With optB86b-vdW+U, we obtain for ordered EuMg0.5Zn0.5Al3 [#21] a net spin moment of 1.41 μB/atom.

Calculations on S3Sc2 [#166] with revM11 yield an absorption edge at α = 10 μm⁻¹ of 8.669 eV, an optical reflectivity at a wavelength of 589 nm of 10.97 %, a refractive index at a wavelength of 589 nm of 1.991, an extinction coefficient κ (λ = 589 nm) of 0.000, a refractive index at a wavelength of 193 nm of 2.275 and an extinction coefficient κ (λ = 193 nm) of 0.000.

Calculations on CrFeSi2 [#225] with LDA yield a net spin moment of 0.25 μB/atom.

Calculations on NbV2Se4Te2 [P3m1] (on the lattice of NbMo2Se4Te2) with rev-vdW-DF2 yield a N(E) within ~0.2 eV of EF of 0.717 states/eV per atom, a spin polarisation of the electronic states near the Fermi level of -23.33 % and a maximum local spin moment of 0.907 μB.

Calculations on As2CaCePd2 [#164] with r2SCAN (remark: doubtful: the average over energy may be far from the value at the Fermi level itself, and can even change the other way) yield a N(E) within ~0.2 eV of EF of 1.956 states/eV per atom.

With r2SCAN, we obtain for C7Ta4Zr3 [#160] (-3% biaxial strain in the (0001) plane) a lattice parameter a of 3.128 angstrom, a cell parameter along the c axis of 56.51 angstrom, a density of 11.25 g cm⁻³, a mean nearest-neighbour distance of 2.233 angstrom, a shortest C nearest-neighbour distance of 2.204 angstrom and a longest center-to-vertex distance in the C coordination polyhedron of 2.319 angstrom.

With PBEsol, we obtain for ordered Zn0.75Cd0.25IrRhAl [#215] an E_form of -0.60 eV/atom.

Calculations on Al2Ca2InS8V [#111] with LDA yield a maximum local spin moment of 1.752 μB.

Calculations on CsGe2LaO6 [#123] with SevenNet-0 (machine-learned potential) yield a Hill shear modulus of 88.85 GPa, an E_VRH of 220.9 GPa, an elastic constant C11 of 222.3 GPa, an elastic constant C12 of 103.3 GPa, an elastic constant C13 of 98.89 GPa and an elastic constant C33 of 243.2 GPa.

Calculations on Zr3ReAl3Si2 [P-62m] (+1% uniaxial strain along [0001]) with r2SCAN yield a mean transverse normal strain of -0.313 %.

Calculations on BiCuHf2N4 [#63] with PBEsol (remark: doubtful) yield an E_form of -0.73 eV/atom.

Calculations on SiPd2 [I4/mmm] with PBEsol yield a N(E) within ~0.4 eV of EF of 0.340 states/eV per atom.

With PBEsol, we obtain for AgCo4Nb2W [#47] an E_form of 0.10 eV/atom.

Calculations on BaSnF6 [Fm-3m] (-0.8% biaxial strain in the (111) plane) with HSE06 yield a V/N of 23.6 A^3/atom.

With PBEsol, we obtain for Y2IrCo [P4/mmm] a V/N of 18.8 A^3/atom.

Calculations on stannite Cu2ZnSiS4 [I-42m] (+1.6% biaxial strain in the (110) plane) with PBEsol yield an absorption edge at α = 10 μm⁻¹ of 2.530 eV, an optical reflectivity at a wavelength of 589 nm of 28.00 %, a refractive index at a wavelength of 589 nm of 3.232, an extinction coefficient κ (λ = 589 nm) of 0.212, a refractive index at a wavelength of 193 nm of 2.547 and an extinction coefficient κ (λ = 193 nm) of 1.913.

With DD-r2SCANH, we obtain for alpha-N [#205] a theoretical smallest valence-to-conduction band gap at the same k-point of 14.58 eV. Experiment gives N2 (Pa-3) an optical gap of 8.5 eV (film, 6 K, VUV absorption).

Calculations on Cu3MoNi3Ru [#38] with SevenNet-0 (machine-learned potential) yield an incompressibility of 208 GPa.

Calculations on CaMgSn2O6 [Pmn21] (on the lattice of CaMgTi2O6) with mBJ (remark: doubtful) yield a direction-averaged hole mass mh (harmonic mean) of 2.622 m0.

With PBEsol, we obtain for MnP [Pnma] a lattice parameter a of 5.144 angstrom, a b of 3.073 angstrom, a cell parameter along the c axis of 5.797 angstrom, a density of 6.226 g cm⁻³ and a mean nearest-neighbour distance of 2.242 angstrom. When it is measured, a = 5.916 Å (orthorhombic, distorted NiAs type (Pbnm setting), single crystal, Pbnm setting, on the paper's own axes) and the density is 5.776 g/cm³ (X-ray).

Calculations on ordered ScNbFeSi0.5Ge1.5 [#8] (+0.75% biaxial strain in the (100) plane) with PET-MAD-S 1.6 (machine-learned potential) yield a V/N of 16.0 A^3/atom.

Calculations on N6Zn [#5] with r2SCAN0 yield a theoretical smallest valence-to-conduction band gap at the same k-point of 6.158 eV.

Calculations on Ni7Pt [#187] (+0.5% uniaxial strain along [11-20]) with PBEsol yield a lattice parameter a of 5.003 angstrom, a cell parameter along the c axis of 4.090 angstrom, a density of 11.31 g cm⁻³, a mean nearest-neighbour distance of 2.475 angstrom, a shortest Pt nearest-neighbour distance of 2.501 angstrom and a longest center-to-vertex distance in the Pt coordination polyhedron of 2.527 angstrom.

Calculations on Zr4Cu3Ni5Sn4 [P-43m] with LDA yield a theoretical VBM–CBM gap of 0.00 eV.